DFT results

Q: What does PBEsol give for RhCo3Ni2Ga6 (I4/mmm)?
A: The volumetric mass density is 9.413 g cm⁻³, the mean NN distance is 2.474 Å, the a-axis lattice constant is 4.070 Å, the lattice parameter c is 17.37 Å and the mean radius of the first coordination shell around the gallium site is 2.629 Å.

Task: estimate the r2SCAN result for Cs₃AuGe₄ (No. 59) (+2.4% (001) biaxial strain, out-of-plane dimension fixed).
Answer: electron effective mass m* 0.68 mₑ

Experiment gives GaTe0.5Se0.5 (alloy, monoclinic, C2/m) a band gap of 1.8 eV (nanostructure, photoluminescence).
Q: What does GW (G₀W₀@HSE06) give for Ga2TeSe (Ima2) (+1.5% biaxial strain in the (001) plane)?
A: The calculated energy band gap is 0.72 eV.

Task: estimate the PBEsol result for Mn₂Co₄AlSn (No. 166).
Answer: single-crystal elastic constant C13 111.4 GPa, single-crystal elastic constant C33 379.3 GPa, single-crystal elastic constant C44 87.32 GPa, largest on-site spin moment 2.832 μB, polycrystalline Poisson's ratio ν (Hill average) 0.292 and longitudinal acoustic velocity (polycrystalline average) 6.263 km s⁻¹